First-principles data

[DFT-LDA] CsTmCdTe₃ (Cmcm): volume = 34 A^3/atom [experimental value: volume = 36.54 Å³/atom (293 K, diffraction)]
[MS2] CsGeB₃O₇ (Pna2₁): cell parameter a = 9.602 Å, b = 9.885 Å, cell length c = 6.999 Å [experimental value: a = 9.542, b = 9.823, c = 7.009 Å (293 K, diffraction, on the paper's own axes)]
[HSEsol] perovskite GdScO₃: Gd spin magnetic moment m_s = 6.86 Bohr magnetons
[DFT (r2SCAN)] BSb (F-43m): energy required to separate the solid into free neutral atoms = 4.06 eV per atom
[vdW-DF2] K₂Mn(SO₄)₂·2H₂O (P1̄): ΔE_f = -1.5 eV per atom [experimental value: K2Mn(SO4)2(H2O)2 (phase not stated): formation enthalpy = -743.7 kcal/mol (298 K)]
[G0W0 from r2SCAN] tetragonal TlInSe₂, cell and ions relaxed in r2SCAN+rVV10: calculated direct gap E_g^dir = 1.58 eV [experimental value: smallest direct gap = 1.36 eV (TlSe type, single crystal, forbidden direct transition fit, optical absorption)]
[BEEF-vdW] Ba2YCu3O7 (Pmmm): aggregate shear modulus = 52.0 GPa, Young's modulus (isotropic average) = 133 GPa, polycrystalline Poisson's ratio ν = 0.282, elastic constant C11 = 201 GPa, elastic constant C12 = 108 GPa, elastic constant C13 = 54.5 GPa [experimental value: shear modulus = 63.09 GPa (powder, 0 K, ultrasonic pulse-echo), Young's modulus = 157.9 GPa (powder, 0 K, ultrasonic pulse-echo), Poisson's ratio = 0.21 (ceramic, oxygen content 7-x)]
[rVV10] filled skutterudite CaFe₄Sb₁₂: compressional wave velocity v_p = 4.40 km s⁻¹, shear sound velocity = 2.53 km s⁻¹, T_D = 289 K
[evGW0] Zn2PN3 (Cmc21), on the r2SCAN structure: calculated direct gap E_g^dir = 5.50 eV
[optB86b-vdW] wurtzite AlN (P63mc): ΔE_f = -1.6 eV per atom [experimental value: formation enthalpy = -318 kJ/mol, or -1.648 eV/atom (298.15 K)]
[HSE06+D3] Magnéli phase V₄O₇: cell parameter a = 5.480 Å, b = 6.779 Å, cell length c = 6.907 Å, unit cell angle ∠(b, c) = 63.56 °, lattice angle β = 71.48 °, angle between the a and b axes = 76.38 ° [experimental value: a = 5.504 Å (four-circle X-ray diffraction, on the paper's own axes)]
[r2SCANh] Ag₂WO₄ (Pnn2): calculated direct gap E_g^dir = 3.06 eV [experimental value: optical gap = 3.22 eV (at an unstated temperature, on a commercial sample)]
[OFR2] L12 LuPt₃: cell parameter a = 4.033 Å [experimental value: a = 4.027 Å (X-ray powder diffraction)]
[G0W0 from HSE06] KSbSe2 (P-1), on the r2SCAN+rVV10 structure: calculated direct gap E_g^dir = 2.67 eV
[PBE0] BaGa2Ge2O8 (P21/c): ΔE_f = -2.1 eV per atom
[r2SCAN+D4] NaYbP2S6 (P-1): total magnetic moment per atom = 0.1 Bohr magnetons per atom
[PBEsol+U] BiMnO₃ (C2/c), at the r2SCAN+U geometry (remark: on the structure from r²SCAN+U): electronic dielectric constant = 11.4
[MS2] Cr₂(SO₄)₃ (R3̄): Cr spin magnetic moment m_s = 2.38 Bohr magnetons
[B3LYP] Li₂GeO₃ (Cmc2₁): cell parameter a = 9.629 Å, b = 5.491 Å, cell length c = 4.912 Å [experimental value: a = 9.634, b = 5.481, c = 4.843 Å (diffraction, on the paper's own axes)]
[BLYP] Cs₂CuCl₄ (Pnma): Cu spin magnetic moment m_s = 0.51 Bohr magnetons
[PBE+D3] V (Im3̄m): cell parameter a = 2.951 Å [experimental value: a = 3.024 Å (bcc)]
[r2SCAN+rVV10] monazite LaPO₄: energy required to separate the solid into free neutral atoms = 6.55 eV per atom
[r2SCAN-L] OsAl2 (I4/mmm): ΔE_f = -0.6 eV per atom
[HSE06+D3] tetragonal ZrO₂: static dielectric constant = 38 [experimental value: static permittivity = 26 (tetragonal, ceramic, 298 K, at 100 kHz)]
[LAK] paratellurite (TeO₂): cell parameter a = 4.889 Å, cell length c = 7.832 Å [experimental value: a = 4.81, c = 7.613 Å (paratellurite, tetragonal)]
[BLYP] BaNiF4 (Cmc21): volume = 16 A^3/atom [experimental value: volume = 14.59 Å³/atom (296 K, diffraction)]
[vdW-DF3-opt2] YCu (Pm-3m): cell parameter a = 3.448 Å [experimental value: a = 3.477 Å (300 K)]
[DFT (PBEsol)] bismuthinite (Bi₂S₃) (Pnma), cell and ions relaxed in r2SCAN+rVV10 (remark: on the structure from r²SCAN+rVV10): electronic dielectric constant = 14.0 [experimental value: electronic permittivity = 10.9 (orthorhombic)]
[revPBE+D3] AgBiP₂S₆ (P1̄): cell parameter a = 6.325 Å, b = 6.965 Å, cell length c = 9.277 Å, unit cell angle ∠(b, c) = 90.83 °, lattice angle β = 92.53 °, angle between the a and b axes = 93.83 ° [experimental value: a = 6.383, b = 7.144, c = 9.537 Å (single crystal, 298 K, single-crystal X-ray diffraction, on the paper's own axes)]
[rVV10] orthorhombic CrAs: bulk elastic modulus = 82 GPa
[revPBE] columbite MgNb₂O₆: ΔE_f = -2.6 eV per atom [experimental value: formation enthalpy = -2576 kJ/mol, or -2.966 eV/atom (powder, DSC heat of reaction of MgO with Nb2O5)]
[r2SCAN+U] 6H-B Ba₃NiSb₂O₉: Ni spin magnetic moment m_s = 1.68 Bohr magnetons